Calculated properties

CrFe5Al2 (space group I4/mmm), -2.4% uniaxial strain along [001]
functional: DFT-LDA
density of states within about 0.2 eV of the Fermi level: 0.926 states/eV per atom
spin polarisation near the Fermi level: 35.58 %
largest spin moment on one atom: 2.094 μB
magnetocrystalline anisotropy (positive for an easy axis): -0.011 meV/atom
magnetocrystalline anisotropy per volume (positive for an easy axis): -0.172 MJ/m³
orbital moment of the most magnetic element: 0.019 μB

BaRuO3 (space group P6_3mc), +1.5% biaxial strain in the (10-10) plane
functional: r2SCAN meta-GGA
volume: 14.9 Å³ per atom
measured: unstrained BaRuO3 (R-3m): volume 13.78 Å³/atom (diffraction)

Pb4CdS4Te (space group I4/m), +1% uniaxial strain along [100], other dimensions held
functional: r2SCAN meta-GGA
calculated smallest direct gap: 1.278 eV

C14H12F12I2N2 (space group P-1)
functional: rVV10
volume: 11.5 Å³ per atom
measured: volume 12.08 Å³/atom (90 K, diffraction)

Mg4Sn3 (space group Immm), at 2 GPa
functional: optB88-vdW
density of states within about 0.2 eV of the Fermi level: 0.390 states/eV per atom

BeHg3Se3Te (space group Amm2)
functional: MACE-MPA-0+D3(BJ) (machine-learned potential)
energy of formation: -0.17 eV per atom

ErAlSi2 (space group P-3m1)
functional: r2SCAN+SOC
net moment: 0.68 μB per atom

Mn2CoAl2B2 (space group Cmmm)
functional: DFT (PBEsol)
net moment: 0.13 μB per atom

Ti3Te2Se (space group R32)
functional: HSE06 hybrid DFT
energy of formation: -0.86 eV per atom

In4SnSb2Se (space group I-42m)
functional: r2SCAN meta-GGA
bulk modulus: 42 GPa

Sr2WAgO6 (space group C2/m)
functional: PET-MAD-S 1.6 (machine-learned potential)
remark: without LO-TO splitting
top optical phonon: 816 cm⁻¹

TiFeO3 (space group R3c)
functional: TPSS
largest spin moment on one atom: 3.461 μB
measured: TiFeO3 (ilmenite, R-3): ordered moment 4 μB (for Fe)